Relaxed structures from a DFT study of Cr on Si's site in Si2CN4 (Aea2)

They can include metastable forms and reference structures, such as a clean host or a free molecule. Learned potentials proposed many of the starting structures, and made any amorphous part.

A periodic cell (C12CrN48Si23, charge +2), relaxed in r2SCAN with forces of up to 0.17 eV/Å left:
84
Lattice="10.9346 0 0 5.4673 -6.963 -7.2743 5.4673 6.963 -7.2743" pbc="T T T"
C 10.937 -0.047 -14.343
C 16.408 -0.013 -14.299
C 13.665 -0.007 -11.954
N 13.504 1.19 -11.984
N 13.821 -1.196 -11.881
N 19.28 -1.185 -11.85
C 19.14 0.012 -11.884
N 19.009 1.21 -11.86
Si 7.746 -4.175 -9.74
Si 13.143 -4.166 -9.709
Si 10.434 -2.81 -9.711
Si 15.824 -2.748 -9.741
Si 11.456 2.809 -9.68
Si 16.939 2.824 -9.708
Si 8.726 4.137 -9.688
Si 14.189 4.145 -9.692
N 10.779 -1.198 -9.394
N 16.278 -1.19 -9.385
C 10.931 -0.002 -9.437
C 16.425 0.01 -9.443
N 11.085 1.192 -9.413
N 16.566 1.2 -9.423
N 11.631 -3.804 -8.959
N 17.112 -3.739 -8.977
N 8.905 -3.182 -8.965
N 14.358 -3.168 -8.959
N 7.515 3.161 -8.952
N 12.978 3.164 -8.951
N 10.247 3.798 -8.954
N 15.712 3.779 -8.958
Si 11.463 -4.171 -7.285
Cr 5.992 -4.111 -7.303
Si 8.785 -2.768 -7.312
Si 14.136 -2.795 -7.301
Si 7.672 2.815 -7.278
Si 13.13 2.82 -7.273
Si 10.408 4.142 -7.274
Si 15.853 4.07 -7.284
N 5.673 -5.8 -7.062
N 11.09 -5.779 -6.994
N 8.312 -1.205 -7.002
N 13.874 -1.183 -6.989
C 8.174 -0.004 -7.031
C 13.706 0.014 -7.028
N 8.023 1.185 -7.004
N 13.543 1.202 -7.005
N 5.286 5.741 -7.028
N 10.785 5.757 -6.99
N 12.981 -3.792 -6.532
N 7.509 -3.745 -6.521
N 10.247 -3.184 -6.533
N 15.697 -3.153 -6.506
N 6.156 3.171 -6.526
N 11.614 3.152 -6.528
N 8.888 3.782 -6.536
N 14.346 3.797 -6.527
Si 10.406 -2.82 -4.852
Si 11.46 2.803 -4.854
Si 8.721 4.133 -4.868
Si 14.195 4.164 -4.852
Si 7.671 -4.151 -4.801
Si 13.14 -4.14 -4.849
Si 4.94 -2.793 -4.784
Si 5.997 2.828 -4.847
N 5.361 -1.192 -4.618
N 10.767 -1.196 -4.601
C 5.486 0.01 -4.63
C 10.924 -0.001 -4.602
N 5.615 1.203 -4.589
N 11.08 1.194 -4.534
N 6.145 -3.806 -4.096
N 11.62 -3.795 -4.108
N 3.415 -3.152 -4.098
N 8.884 -3.172 -4.099
N 7.515 3.169 -4.103
N 12.987 3.162 -4.11
N 4.783 3.808 -4.11
N 10.248 3.803 -4.114
C 2.696 -0.016 -2.164
C 8.222 -0.005 -2.178
N 2.866 -1.203 -2.134
N 8.374 -1.199 -2.135
N 2.51 1.179 -2.115
N 8.082 1.192 -2.149

A periodic cell (C12CrN48Si23, atomic moments summing to 1.8 μB), relaxed in r2SCAN with forces of up to 0.14 eV/Å left:
84
Lattice="10.9346 0 0 5.4673 -6.963 -7.2743 5.4673 6.963 -7.2743" pbc="T T T"
C 10.862 -0.117 -14.255
C 16.401 0.007 -14.322
N 19.288 -1.194 -11.89
C 13.666 0.019 -11.873
C 19.142 0.003 -11.897
N 13.499 1.212 -11.856
N 13.832 -1.175 -11.827
N 18.993 1.198 -11.842
Si 13.15 -4.151 -9.713
Si 7.715 -4.149 -9.733
Si 10.431 -2.805 -9.72
Si 15.882 -2.821 -9.716
Si 11.46 2.834 -9.711
Si 16.942 2.797 -9.713
Si 8.716 4.144 -9.687
Si 14.216 4.145 -9.694
N 10.808 -1.182 -9.459
C 10.947 0.014 -9.48
C 16.395 -0.013 -9.462
N 16.553 1.18 -9.457
N 16.23 -1.204 -9.4
N 11.085 1.211 -9.44
N 11.642 -3.777 -8.959
N 17.126 -3.787 -9.038
N 8.919 -3.171 -8.974
N 14.379 -3.207 -8.952
N 7.518 3.145 -8.952
N 12.976 3.188 -8.963
N 10.244 3.802 -8.955
N 15.725 3.755 -8.954
Cr 5.921 -4.188 -7.262
Si 11.476 -4.143 -7.283
Si 8.759 -2.816 -7.298
Si 14.159 -2.784 -7.295
Si 7.689 2.796 -7.276
Si 13.124 2.824 -7.287
Si 15.885 4.056 -7.275
Si 10.398 4.156 -7.278
N 13.625 -1.197 -7.121
C 13.578 0.007 -7.094
N 5.393 -5.87 -6.959
N 11.071 -5.759 -7.02
N 8.373 -1.196 -7.043
C 8.255 0.002 -7.046
N 8.146 1.201 -6.985
N 13.515 1.207 -7.014
N 10.796 5.774 -7.014
N 5.391 5.644 -6.929
N 7.57 -3.784 -6.528
N 12.995 -3.806 -6.534
N 10.274 -3.156 -6.538
N 15.669 -3.004 -6.498
N 6.158 3.081 -6.532
N 11.613 3.177 -6.537
N 8.872 3.819 -6.538
N 14.358 3.769 -6.544
Si 7.677 -4.122 -4.852
Si 13.143 -4.146 -4.854
Si 10.414 -2.81 -4.857
Si 11.475 2.825 -4.856
Si 14.217 4.149 -4.873
Si 8.741 4.171 -4.859
Si 4.92 -2.767 -4.813
Si 6.018 2.813 -4.842
N 10.805 -1.189 -4.588
C 10.946 0.008 -4.612
N 11.087 1.206 -4.573
C 5.462 0.021 -4.508
N 5.638 1.21 -4.506
N 5.285 -1.169 -4.433
N 6.149 -3.767 -4.117
N 11.623 -3.791 -4.11
N 3.405 -3.167 -4.089
N 8.897 -3.159 -4.098
N 7.534 3.19 -4.111
N 13.012 3.165 -4.137
N 4.803 3.807 -4.124
N 10.26 3.811 -4.123
C 2.739 -0.008 -2.186
C 8.224 -0.005 -2.183
N 2.651 1.195 -2.192
N 8.034 1.183 -2.195
N 2.825 -1.209 -2.115
N 8.414 -1.193 -2.11

A periodic cell (C12CrN48Si23, charge -2, atomic moments summing to 3.3 μB), relaxed in r2SCAN with forces of up to 0.15 eV/Å left:
84
Lattice="10.9346 0 0 5.4673 -6.963 -7.2743 5.4673 6.963 -7.2743" pbc="T T T"
C 21.401 -0.135 -14.367
C 16.43 0.026 -14.337
N 19.302 -1.21 -11.891
C 19.152 -0.013 -11.899
C 13.654 0.078 -11.884
N 13.352 1.244 -11.896
N 13.957 -1.093 -11.81
N 18.982 1.178 -11.828
Si 7.736 -4.215 -9.752
Si 13.185 -4.118 -9.703
Si 15.972 -2.953 -9.679
Si 10.432 -2.806 -9.716
Si 16.936 2.73 -9.685
Si 11.468 2.872 -9.706
Si 14.239 4.143 -9.681
Si 8.695 4.114 -9.64
N 10.776 -1.158 -9.523
C 10.945 0.034 -9.521
N 11.112 1.229 -9.468
N 16.385 -1.309 -9.384
C 16.467 -0.109 -9.441
N 16.548 1.101 -9.44
N 17.135 -4.034 -9.16
N 8.931 -3.2 -8.98
N 11.674 -3.735 -8.948
N 14.425 -3.223 -8.929
N 7.519 3.08 -8.92
N 12.982 3.211 -8.947
N 15.739 3.722 -8.941
N 10.236 3.792 -8.921
Si 11.497 -4.106 -7.274
Si 8.761 -2.816 -7.302
Si 14.192 -2.756 -7.265
N 13.484 -1.189 -7.296
Si 13.141 2.831 -7.277
Si 15.92 4.12 -7.267
Si 10.414 4.169 -7.259
N 15.57 -5.966 -7.214
Cr 5.816 -4.361 -7.199
N 8.542 -1.127 -7.183
C 13.509 0.008 -7.169
Si 7.705 2.808 -7.231
N 11.1 -5.741 -7.052
C 8.344 0.047 -7.048
N 13.512 1.207 -7.006
N 10.829 5.79 -7.02
N 8.183 1.234 -6.862
N 5.445 5.678 -6.906
N 14.379 3.776 -6.554
N 12.999 -3.78 -6.506
N 7.568 -3.655 -6.508
N 10.294 -3.142 -6.524
N 6.173 3.102 -6.521
N 11.628 3.19 -6.525
N 8.884 3.865 -6.519
N 15.626 -2.833 -6.421
Si 7.634 -4.038 -4.888
Si 14.242 4.132 -4.886
Si 13.155 -4.154 -4.838
Si 10.426 -2.838 -4.834
Si 4.871 -2.694 -4.785
Si 6.053 2.838 -4.836
Si 11.501 2.818 -4.842
Si 8.779 4.229 -4.834
C 10.968 -0.018 -4.616
N 11.107 1.177 -4.647
N 10.826 -1.217 -4.535
N 5.757 1.212 -4.527
C 5.442 0.056 -4.407
N 5.132 -1.095 -4.216
N 13.061 3.125 -4.172
N 11.622 -3.845 -4.088
N 6.143 -3.662 -4.08
N 8.911 -3.172 -4.076
N 7.552 3.266 -4.094
N 4.816 3.791 -4.115
N 10.284 3.805 -4.121
N 3.384 -3.186 -4.028
N 2.857 1.143 -2.324
N 7.97 1.175 -2.293
C 2.81 -0.054 -2.201
C 8.232 0.004 -2.216
N 8.469 -1.178 -2.11
N 2.776 -1.253 -2.023

A periodic cell (C12CrN48Si23, charge -4, atomic moments summing to 3.3 μB), relaxed in r2SCAN with forces of up to 0.24 eV/Å left:
84
Lattice="10.9346 0 0 5.4673 -6.963 -7.2743 5.4673 6.963 -7.2743" pbc="T T T"
C 16.366 -0.023 -14.307
C 10.716 0.052 -14.238
N 13.787 -1.204 -12.038
C 13.635 -0.009 -11.965
C 19.113 -0.029 -11.851
N 19.284 -1.223 -11.836
N 13.476 1.184 -11.84
N 18.92 1.161 -11.781
N 15.712 -3.098 -11.177
Si 7.982 -4.446 -9.797
Si 13.124 -4.077 -9.663
Si 10.401 -2.84 -9.702
N 15.44 -0.748 -9.694
Si 11.535 2.831 -9.712
Si 16.958 2.92 -9.661
Si 8.792 4.119 -9.669
Si 14.237 4.18 -9.723
Si 15.755 -2.471 -9.498
N 10.79 -1.209 -9.451
C 10.996 -0.018 -9.494
C 16.022 0.29 -9.517
N 11.199 1.169 -9.483
N 16.624 1.317 -9.28
N 8.898 -3.217 -8.964
N 13.063 3.177 -8.99
N 15.77 3.94 -8.958
N 11.572 -3.848 -8.94
N 14.155 -2.991 -8.891
N 7.547 3.212 -8.919
N 10.287 3.736 -8.943
Cr 16.71 -3.964 -7.833
Si 8.717 -2.877 -7.287
Si 13.149 2.872 -7.262
Si 15.941 4.267 -7.253
Si 11.462 -4.172 -7.249
Si 14.088 -2.695 -7.195
Si 7.703 2.82 -7.249
Si 10.493 4.048 -7.235
N 8.475 -1.188 -7.107
C 8.243 -0.01 -7.095
N 10.687 5.76 -7.073
N 15.999 -5.735 -7.009
C 13.533 0.055 -7.016
N 8.024 1.177 -7.037
N 13.685 1.252 -7.047
N 11.103 -5.794 -6.936
N 13.376 -1.145 -6.936
N 5.503 5.792 -6.841
N 7.563 -3.799 -6.554
N 11.704 3.192 -6.562
N 14.413 3.853 -6.571
N 12.967 -3.819 -6.487
N 10.279 -3.161 -6.533
N 15.598 -2.828 -6.488
N 6.183 3.184 -6.534
N 8.954 3.718 -6.489
Si 7.644 -4.136 -4.936
Si 4.925 -2.77 -4.857
Si 10.408 -2.814 -4.858
Si 6.047 2.839 -4.859
Si 14.212 4.109 -4.893
Si 13.144 -4.161 -4.823
Si 8.815 4.131 -4.821
N 10.86 1.224 -4.746
N 10.758 -1.186 -4.557
C 10.818 0.021 -4.641
N 5.732 1.189 -4.646
C 5.5 0.013 -4.515
N 5.279 -1.159 -4.316
N 13.149 3.027 -4.164
N 6.157 -3.76 -4.116
N 11.634 -3.763 -4.077
N 3.424 -3.203 -4.063
N 8.9 -3.189 -4.113
N 7.546 3.197 -4.082
N 4.815 3.791 -4.118
Si 11.46 2.621 -3.92
N 3.53 1.115 -2.411
C 3.239 -0.054 -2.274
N 11.832 2.123 -2.292
N 8.347 -1.147 -2.212
C 8.229 0.057 -2.205
N 8.083 1.252 -2.156
N 2.959 -1.215 -2.088

A periodic cell (C12CrN48Si23, charge -3, atomic moments summing to 3.7 μB), relaxed in r2SCAN with forces of up to 0.43 eV/Å left:
84
Lattice="10.9346 0 0 5.4673 -6.963 -7.2743 5.4673 6.963 -7.2743" pbc="T T T"
C 21.336 -0.131 -14.327
C 16.423 0.045 -14.333
N 19.348 -1.201 -11.919
C 19.142 -0.014 -11.897
N 13.944 -1.106 -11.811
C 13.675 0.076 -11.808
N 18.899 1.161 -11.779
N 13.396 1.243 -11.741
Si 7.707 -4.195 -9.73
Si 13.182 -4.121 -9.706
Si 15.969 -2.949 -9.662
Si 10.422 -2.801 -9.715
Si 16.947 2.751 -9.695
Si 11.479 2.89 -9.716
Si 8.718 4.121 -9.667
Si 14.246 4.137 -9.689
N 10.777 -1.147 -9.534
C 16.459 -0.088 -9.452
C 10.937 0.048 -9.533
N 11.087 1.246 -9.478
N 16.349 -1.284 -9.399
N 16.564 1.122 -9.449
N 17.115 -4.013 -9.134
N 11.669 -3.731 -8.955
N 8.924 -3.188 -8.972
N 14.411 -3.218 -8.946
N 7.533 3.102 -8.931
N 12.991 3.203 -8.941
N 15.748 3.731 -8.944
N 10.25 3.809 -8.921
Si 11.512 -4.085 -7.274
Si 8.758 -2.835 -7.285
Si 14.229 -2.779 -7.271
N 13.485 -1.207 -7.302
Si 13.155 2.823 -7.271
Si 15.939 4.15 -7.273
Si 10.422 4.18 -7.257
N 8.516 -1.138 -7.164
C 13.5 -0.011 -7.172
Si 7.714 2.819 -7.244
N 15.296 -6.04 -7.097
N 11.083 -5.72 -7.053
Cr 5.897 -4.676 -7.111
C 8.335 0.041 -7.059
N 13.498 1.192 -6.997
N 10.829 5.808 -7.01
N 8.182 1.235 -6.897
N 5.481 5.705 -6.935
N 14.4 3.768 -6.554
N 13.018 -3.792 -6.507
N 7.625 -3.749 -6.511
N 10.322 -3.104 -6.53
N 15.675 -2.832 -6.481
N 6.182 3.107 -6.533
N 11.641 3.209 -6.52
N 8.893 3.871 -6.52
Si 7.626 -4.079 -4.896
Si 14.259 4.13 -4.887
Si 13.159 -4.161 -4.84
Si 10.418 -2.814 -4.834
Si 4.889 -2.708 -4.848
Si 6.06 2.832 -4.85
Si 11.507 2.845 -4.829
Si 8.78 4.228 -4.832
C 10.963 0.008 -4.607
N 11.11 1.202 -4.644
N 10.809 -1.188 -4.52
N 5.761 1.21 -4.534
C 5.433 0.053 -4.434
N 5.108 -1.095 -4.265
N 13.066 3.15 -4.162
N 11.629 -3.807 -4.094
N 6.166 -3.61 -4.072
N 8.91 -3.173 -4.082
N 7.555 3.254 -4.1
N 4.832 3.788 -4.115
N 10.286 3.825 -4.119
N 3.418 -3.217 -4.048
N 2.839 1.158 -2.345
N 7.968 1.169 -2.319
C 2.808 -0.04 -2.236
C 8.226 -0.003 -2.223
N 2.795 -1.244 -2.081
N 8.451 -1.186 -2.108

A periodic cell (C12CrN48Si23, charge -1, atomic moments summing to 2.6 μB), relaxed in r2SCAN with forces of up to 0.20 eV/Å left:
84
Lattice="10.9346 0 0 5.4673 -6.963 -7.2743 5.4673 6.963 -7.2743" pbc="T T T"
C 16.404 0.021 -14.34
C 10.677 -0.12 -14.023
N 13.891 -1.154 -11.85
N 19.327 -1.195 -11.904
C 13.666 0.032 -11.855
C 19.118 -0.007 -11.89
N 13.44 1.214 -11.79
N 18.885 1.171 -11.806
Si 7.715 -4.146 -9.751
Si 13.172 -4.132 -9.717
Si 10.436 -2.8 -9.727
Si 15.93 -2.85 -9.712
Si 16.945 2.794 -9.716
Si 11.472 2.856 -9.722
Si 8.719 4.136 -9.687
Si 14.235 4.148 -9.7
N 10.798 -1.164 -9.5
C 10.947 0.032 -9.509
C 16.396 -0.017 -9.473
N 11.09 1.228 -9.458
N 16.529 1.183 -9.456
N 16.248 -1.209 -9.428
N 17.147 -3.821 -9.077
N 11.663 -3.749 -8.967
N 8.932 -3.181 -8.984
N 14.41 -3.218 -8.953
N 7.528 3.126 -8.951
N 12.992 3.195 -8.967
N 10.253 3.811 -8.953
N 15.742 3.764 -8.957
Si 11.485 -4.119 -7.292
Si 8.743 -2.85 -7.299
Si 14.195 -2.786 -7.287
Si 7.7 2.785 -7.274
Si 13.148 2.824 -7.293
Si 15.918 4.105 -7.28
Si 10.413 4.164 -7.279
Cr 5.873 -4.348 -7.249
N 13.582 -1.202 -7.188
N 11.065 -5.743 -7.066
N 8.361 -1.211 -7.073
C 8.256 -0.013 -7.055
C 13.564 0.001 -7.123
N 8.16 1.19 -6.975
N 13.524 1.203 -7.01
N 5.465 5.666 -6.953
N 10.806 5.786 -7.009
N 14.382 3.778 -6.562
N 5.009 -5.913 -6.523
N 7.597 -3.834 -6.541
N 13.002 -3.807 -6.534
N 10.286 -3.136 -6.546
N 15.676 -2.957 -6.499
N 6.171 3.084 -6.543
N 11.634 3.188 -6.545
N 8.889 3.814 -6.545
Si 13.142 -4.154 -4.855
Si 7.668 -4.112 -4.876
Si 10.412 -2.806 -4.861
Si 6.044 2.813 -4.855
Si 11.499 2.835 -4.862
Si 14.245 4.145 -4.892
Si 8.767 4.184 -4.867
Si 4.907 -2.761 -4.839
N 10.784 -1.178 -4.588
C 10.949 0.015 -4.625
N 11.106 1.21 -4.603
C 5.447 0.024 -4.494
N 5.709 1.199 -4.53
N 5.18 -1.145 -4.38
N 13.049 3.154 -4.169
N 11.625 -3.777 -4.111
N 6.163 -3.713 -4.111
N 3.411 -3.2 -4.077
N 8.902 -3.167 -4.1
N 7.552 3.215 -4.115
N 4.825 3.796 -4.131
N 10.279 3.816 -4.133
C 2.754 -0.015 -2.205
C 8.224 0.001 -2.2
N 2.69 1.188 -2.235
N 8.016 1.187 -2.22
N 2.813 -1.22 -2.113
N 8.422 -1.187 -2.126

A periodic cell (C12CrN48Si23, charge +1, atomic moments summing to 0.9 μB), relaxed in r2SCAN with forces of up to 0.25 eV/Å left:
84
Lattice="10.9346 0 0 5.4673 -6.963 -7.2743 5.4673 6.963 -7.2743" pbc="T T T"
C 10.892 -0.096 -14.316
C 16.417 -0.006 -14.31
N 13.517 1.188 -11.96
N 19.267 -1.199 -11.855
C 13.67 -0.007 -11.911
C 19.138 0 -11.894
N 19.014 1.198 -11.874
N 13.82 -1.198 -11.81
Si 7.732 -4.166 -9.727
Si 13.148 -4.166 -9.708
Si 10.431 -2.816 -9.713
Si 15.847 -2.79 -9.729
Si 11.457 2.809 -9.698
Si 16.937 2.808 -9.705
Si 8.725 4.136 -9.69
Si 14.188 4.135 -9.699
C 10.944 -0.007 -9.458
C 16.43 -0.013 -9.45
N 10.806 -1.204 -9.415
N 16.293 -1.213 -9.384
N 11.085 1.189 -9.436
N 16.568 1.18 -9.445
N 11.632 -3.807 -8.963
N 17.115 -3.774 -8.998
N 8.905 -3.166 -8.968
N 14.362 -3.177 -8.957
N 12.97 3.167 -8.952
N 10.243 3.785 -8.953
N 15.705 3.759 -8.955
N 7.51 3.165 -8.949
Cr 5.977 -4.154 -7.277
Si 11.469 -4.161 -7.285
Si 8.781 -2.767 -7.304
Si 14.149 -2.792 -7.295
Si 7.676 2.823 -7.272
Si 13.11 2.815 -7.275
Si 15.845 4.05 -7.276
Si 10.4 4.149 -7.276
N 5.606 -5.856 -7.065
N 11.094 -5.773 -6.998
N 8.399 -1.17 -7.016
N 13.772 -1.19 -7.028
C 8.245 0.025 -7.038
C 13.632 0.007 -7.049
N 8.094 1.216 -6.995
N 13.488 1.199 -7.01
N 5.268 5.685 -6.973
N 10.805 5.762 -7.011
N 12.985 -3.799 -6.534
N 7.544 -3.724 -6.522
N 10.26 -3.177 -6.535
N 15.673 -3.108 -6.505
N 6.149 3.132 -6.53
N 11.597 3.156 -6.527
N 8.874 3.821 -6.535
N 14.334 3.771 -6.528
Si 13.144 -4.147 -4.855
Si 10.417 -2.827 -4.854
Si 8.72 4.145 -4.855
Si 14.195 4.147 -4.855
Si 7.681 -4.149 -4.832
Si 4.934 -2.804 -4.806
Si 5.996 2.812 -4.847
Si 11.461 2.804 -4.85
N 5.355 -1.199 -4.577
N 10.781 -1.201 -4.601
C 5.474 0.002 -4.594
C 10.933 -0.006 -4.6
N 5.595 1.198 -4.55
N 11.085 1.19 -4.532
N 6.15 -3.81 -4.111
N 11.626 -3.807 -4.105
N 3.415 -3.166 -4.093
N 8.897 -3.179 -4.102
N 7.516 3.159 -4.107
N 12.99 3.155 -4.112
N 4.786 3.804 -4.114
N 10.246 3.797 -4.116
C 2.732 -0.011 -2.17
C 8.221 -0.01 -2.184
N 8.079 1.186 -2.154
N 2.886 -1.202 -2.137
N 8.37 -1.205 -2.148
N 2.573 1.186 -2.131

A periodic cell (C12CrN48Si23, charge -3, atomic moments summing to 3.8 μB), relaxed in r2SCAN with forces of up to 0.26 eV/Å left:
84
Lattice="10.9346 0 0 5.4673 -6.963 -7.2743 5.4673 6.963 -7.2743" pbc="T T T"
C 16.381 0.063 -14.373
C 10.867 -0.104 -13.779
N 10.726 0.858 -13.053
N 19.387 -1.187 -11.891
N 13.801 -1.13 -11.933
C 19.115 -0.013 -11.916
N 18.768 1.139 -11.861
C 13.669 0.069 -11.824
N 13.558 1.255 -11.638
Si 7.687 -4.183 -9.748
Si 13.179 -4.086 -9.722
Si 15.952 -2.886 -9.695
Si 10.404 -2.799 -9.73
Si 16.945 2.802 -9.727
Si 11.509 2.872 -9.744
Si 8.739 4.105 -9.716
Si 14.256 4.178 -9.707
N 10.732 -1.144 -9.525
C 10.944 0.044 -9.528
C 16.441 -0.03 -9.492
N 11.149 1.232 -9.454
N 16.533 1.179 -9.483
N 16.343 -1.228 -9.444
N 17.091 -3.963 -9.151
N 11.661 -3.716 -8.979
N 8.913 -3.204 -8.978
N 14.389 -3.136 -8.985
N 7.539 3.111 -8.966
N 13.01 3.232 -8.962
N 10.267 3.796 -8.964
N 15.761 3.787 -8.964
Cr 5.771 -4.796 -7.279
Si 11.505 -4.071 -7.299
Si 8.721 -2.901 -7.276
Si 14.253 -2.772 -7.286
Si 7.707 2.784 -7.284
Si 13.171 2.859 -7.293
Si 10.412 4.183 -7.301
Si 15.955 4.189 -7.29
N 13.569 -1.179 -7.22
N 11.064 -5.704 -7.085
N 8.352 -1.223 -7.105
C 8.251 -0.028 -7.082
C 13.548 0.021 -7.142
N 10.762 5.828 -7.062
N 8.165 1.182 -6.999
N 13.507 1.228 -7.013
N 5.513 5.734 -7.049
N 13.026 -3.794 -6.551
N 10.326 -3.069 -6.564
N 6.176 3.09 -6.559
N 11.655 3.255 -6.553
N 8.897 3.819 -6.555
N 14.41 3.809 -6.571
N 7.666 -3.914 -6.521
N 15.708 -2.931 -6.527
Si 13.148 -4.16 -4.878
Si 7.694 -4.108 -4.889
Si 4.931 -2.783 -4.895
Si 10.428 -2.764 -4.872
Si 6.055 2.805 -4.871
Si 11.499 2.894 -4.865
Si 14.265 4.146 -4.899
Si 8.758 4.217 -4.878
N 11.07 1.261 -4.678
N 10.817 -1.135 -4.573
C 10.949 0.063 -4.648
C 5.454 0.012 -4.491
N 5.756 1.182 -4.544
N 5.151 -1.147 -4.367
N 13.05 3.183 -4.176
N 10.282 3.886 -4.153
N 6.207 -3.66 -4.105
N 11.64 -3.743 -4.12
N 3.45 -3.272 -4.089
N 8.927 -3.116 -4.104
N 7.562 3.216 -4.13
N 4.835 3.779 -4.134
N 2.773 1.153 -2.394
C 2.79 -0.046 -2.3
N 2.825 -1.251 -2.165
C 8.245 0.041 -2.198
N 8.023 1.225 -2.212
N 8.437 -1.149 -2.134

A periodic cell (C12CrN48Si23, charge -3, atomic moments summing to 3.7 μB), relaxed in r2SCAN with forces of up to 0.17 eV/Å left:
84
Lattice="10.9346 0 0 5.4673 -6.963 -7.2743 5.4673 6.963 -7.2743" pbc="T T T"
C 16.411 0.05 -14.351
C 10.929 -0.324 -14.129
N 19.402 -1.218 -11.912
N 13.869 -1.11 -11.856
C 19.174 -0.033 -11.941
N 18.917 1.144 -11.899
C 13.656 0.081 -11.824
N 13.459 1.264 -11.71
Si 7.668 -4.202 -9.72
Si 13.203 -4.076 -9.695
Si 15.956 -2.891 -9.701
Si 10.417 -2.833 -9.725
Si 16.947 2.765 -9.711
Si 11.486 2.876 -9.722
Si 8.71 4.1 -9.669
Si 14.256 4.175 -9.672
N 10.718 -1.161 -9.579
C 10.938 0.026 -9.558
N 16.397 -1.251 -9.464
C 16.456 -0.054 -9.498
N 11.15 1.215 -9.491
N 16.514 1.155 -9.485
N 17.081 -3.956 -9.135
N 11.678 -3.728 -8.952
N 8.927 -3.238 -8.973
N 14.391 -3.085 -8.977
N 7.53 3.069 -8.937
N 12.991 3.24 -8.945
N 15.754 3.736 -8.936
N 10.237 3.772 -8.924
N 13.271 -1.167 -7.381
Si 11.529 -4.079 -7.274
Si 8.742 -2.892 -7.283
Si 14.191 -2.65 -7.29
Si 7.726 2.734 -7.256
Si 13.132 2.845 -7.28
Si 10.388 4.177 -7.27
N 8.438 -1.208 -7.152
C 13.372 0.022 -7.212
Si 15.978 3.997 -7.237
N 11.146 -5.725 -7.05
Cr 5.58 -4.212 -7.077
C 8.376 -0.015 -7.09
N 10.746 5.822 -7.051
N 8.359 1.195 -6.977
N 13.453 1.214 -7.002
N 5.302 -6.115 -6.881
N 5.72 5.416 -6.749
N 14.403 3.739 -6.554
N 7.618 -3.793 -6.492
N 13.041 -3.748 -6.526
N 10.318 -3.121 -6.534
N 15.61 -2.402 -6.452
N 6.167 2.857 -6.53
N 11.629 3.244 -6.523
N 8.861 3.84 -6.535
Si 13.178 -4.161 -4.869
Si 7.665 -4.061 -4.871
Si 14.265 4.101 -4.886
Si 8.747 4.226 -4.857
Si 10.442 -2.804 -4.847
Si 4.894 -2.681 -4.825
Si 6.07 2.736 -4.818
Si 11.49 2.863 -4.841
N 11.076 1.223 -4.659
N 10.852 -1.178 -4.557
C 10.966 0.024 -4.633
N 5.844 1.136 -4.368
C 5.479 -0.008 -4.245
N 13.046 3.145 -4.157
N 11.651 -3.803 -4.108
N 6.177 -3.637 -4.082
N 3.424 -3.235 -4.051
N 8.934 -3.125 -4.071
N 7.564 3.223 -4.104
N 4.822 3.708 -4.116
N 10.266 3.85 -4.148
N 5.143 -1.146 -4.032
N 2.741 1.13 -2.318
C 2.742 -0.068 -2.212
C 8.3 0.053 -2.15
N 8.094 1.24 -2.174
N 2.755 -1.275 -2.069
N 8.494 -1.14 -2.079
